HSE gives Fe3Al3Si in R-3m a calculated band gap of 0.00 eV.
r²SCAN predicts that Pt3Fe2Co in Pmm2 has a calculated band gap of 0.00 eV.
optB88-vdW predicts that MnPdNi6 in P-6m2 has a calculated band gap of 0.00 eV.
HSE predicts that CsZn4P3 in R-3m has a calculated band gap of 0.97 eV.
GGA-PBEsol predicts that Fe6Ga2N in P4/mmm (+2.4% biaxial strain in the (001) plane) has a calculated band gap of 0.00 eV.
r²SCAN+rVV10 predicts that C6H10Cl4N4Pt in P-1 (under 1 GPa) has a calculated band gap of 2.56 eV.
PBEsol+DMFT gives Ta2Ir5Rh in Amm2 a calculated band gap of 0.00 eV.
HSE gives Ga2SbBi in P-4m2 a calculated band gap of 0.00 eV.
r²SCAN predicts that K6AsBi in P-6m2 (-1% (10-10) biaxial strain) has a calculated band gap of 0.45 eV.
r²SCAN+D3(BJ) predicts that C12H16NiO2Te8 in P-1 has a calculated band gap of 0.00 eV.
r²SCAN predicts that Al2GeO2 in I4/mmm (in the unit cell of Sc2GeO2) has a calculated band gap of 0.00 eV.
GGA-PBEsol predicts that IrSnTe4 in C2 has a calculated band gap of 0.00 eV.
HSE predicts that PaAsTe in P4/nmm has a calculated band gap of 0.00 eV.
GGA-PBEsol gives PrAuO3 in R-3c a calculated band gap of 0.00 eV.
HSE predicts that CsRb2ReO4 in I-42m has a calculated band gap of 2.93 eV.
HSE gives K2NiF4-type Ca2GeO4 (+1.5% (001) biaxial strain) a calculated band gap of 4.90 eV.
In the lab, Mg0.5Zn0.5O (alloy, P63mc) shows a band gap of 4.5 eV (film). HSE predicts that ordered Mg0.5Zn0.5O in P3m1 has a calculated band gap of 3.52 eV.
HSE predicts that WNbO4 in I41md has a calculated band gap of 0.00 eV.
Experimentally, unstrained TaV2 (C-15, Fd-3m) has a band gap of 0 eV (a metal, no gap). PBEsol+SOC predicts that TaV2 in Fd-3m (in the unit cell of TaMo2) has a calculated band gap of 0.00 eV.
rSCAN predicts that double perovskite Ba2LuRuO6 (Fm-3m starting geometry) has a calculated band gap of 0.76 eV.
PBEsol+DMFT gives ordered PdTe0.5Se0.5S in P1 a calculated band gap of 0.66 eV.
MS-PBEl gives ordered Ba0.5Sr0.5InP in P-3m1 (in the unit cell of BaSrAg2P2) a calculated band gap of 0.00 eV.
PBEsol+D3(BJ) predicts that C16H10ZnN4O2 in P-1 (under 1 GPa) has a calculated band gap of 2.36 eV.
HSE predicts that MnPt2Al in Cmmm (+3% biaxial strain parallel to (010), zero out-of-plane strain) (remark: not the ground state) has a calculated band gap of 0.00 eV.